Task: estimate the DFT-r2SCAN result for SnZrS4 (space group I-4m2).
Answer: volume 26 Å³/atom

Q: What does DFT-PBEsol give for CdInSrSb2 (space group P3m1)?
A: The volume is 31 Å³/atom.

Task: estimate the PET-MAD-S 1.6+D3(BJ) (machine-learned potential) result for ZnCd2Te3 (space group I-4m2).
Answer: volume 32 Å³/atom

Task: estimate the DFT-r2SCAN result for Pb6Se2STe3 (space group Cm).
Answer: volume 32 Å³/atom

Q: What does PET-MAD-S 1.6 (machine-learned potential) give for PtK2C2 (space group P-3m1)?
A: The volume is 23 Å³/atom.

Q: What does PBE+D3(BJ) give for WNbSe4 (space group Pmmn)?
A: The volume is 20 Å³/atom.

Q: What does DFT-PBEsol give for Sc3InYN5 (space group Cm)?
A: The volume is 12 Å³/atom.

Q: What does PET-OMAD-S (machine-learned potential) give for GaP (space group R-3m)?
A: The volume is 20 Å³/atom.
Experimentally, GaP (F-43m) has a volume of 20.24 Å³/atom (diffraction).

Task: estimate the DFT-PBE result for TeS3 (space group Im-3m).
Answer: volume 21 Å³/atom

Q: What does DFT-PBE give for Au4ZrLu (space group C2/m)?
A: The volume is 20 Å³/atom.

Task: estimate the DFT-PBE result for AgTi2 (space group I4/mmm).
Answer: volume 17 Å³/atom

Task: estimate the r²SCAN+D3(BJ) result for fcc Sr.
Answer: volume 55 Å³/atom
Experiment gives Sr (Fm-3m) a volume of 56.32 Å³/atom (diffraction).

Q: What does DFT-PBEsol give for alpha-MoSi2 (space group I4/mmm)?
A: The volume is 13 Å³/atom.
As measured, it has a volume of 13.42 Å³/atom (diffraction).

Task: estimate the PBE+D3(BJ) result for InSbSeTe2 (space group R3m).
Answer: volume 29 Å³/atom

Q: What does DFT-PBEsol give for Ge3C (space group P-4m2)?
A: The volume is 17 Å³/atom.

Task: estimate the revPBE+D3 result for Al3BP4 (space group P-43m).
Answer: volume 18 Å³/atom

Task: estimate the rev-vdW-DF2 result for HfCdCl6 (space group R-3m).
Answer: volume 35 Å³/atom

Task: estimate the DFT-PBEsol result for YScAl3N5 (space group Cm).
Answer: volume 10 Å³/atom

Q: What does optB88-vdW give for WTaS4 (space group P1)?
A: The volume is 19 Å³/atom.

Task: estimate the RPBE result for AgNaO (space group F-43m).
Answer: volume 16 Å³/atom
As measured, AgNaO (I-4m2) has a volume of 17.37 Å³/atom (diffraction).

Q: What does DFT-PBE give for 2H delafossite CuGaO2?
A: The volume is 11 Å³/atom.
Measurements on CuGaO2 (R-3m) find a volume of 11.32 Å³/atom (diffraction).

Task: estimate the DFT-PBEsol result for ordered Hf0.5Ti0.5Si2 (space group Amm2).
Answer: volume 15 Å³/atom

Q: What does DFT-r2SCAN give for LaPd2P2 (space group Fmmm)?
A: The volume is 18 Å³/atom.

Task: estimate the DFT-r2SCAN result for Nb6SiC2N3 (space group Amm2).
Answer: volume 12 Å³/atom

Q: What does rev-vdW-DF2 give for 2H-WTe2?
A: The volume is 26 Å³/atom.

Q: What does DFT-r2SCAN give for LuLaO3 (space group P2_1/m)?
A: The volume is 15 Å³/atom.

Q: What does DFT-PBE give for antifluorite Li2Se (space group Fm-3m)?
A: The volume is 18 Å³/atom.
In experiments on it, the volume is 18.05 Å³/atom (diffraction).

Q: What does DFT-PBE give for Te3SeO12 (space group P-1)?
A: The volume is 12 Å³/atom.

Q: What does PET-OMAD-S (machine-learned potential) give for Cd8S4Te3Se (space group P3m1)?
A: The volume is 29 Å³/atom.

Task: estimate the PET-OMAD-S (machine-learned potential) result for rock-salt LaS.
Answer: volume 25 Å³/atom
Experiment gives it a volume of 25.08 Å³/atom (diffraction).

Q: What does PET-OMat-S (machine-learned potential) give for 2H-SiC (space group P6_3mc)?
A: The volume is 11 Å³/atom.
Measurements on it find a volume of 10.34 Å³/atom (diffraction).

Q: What does DFT (LDA) give for Zn4Li4As3P (space group P-43m)?
A: The volume is 16 Å³/atom.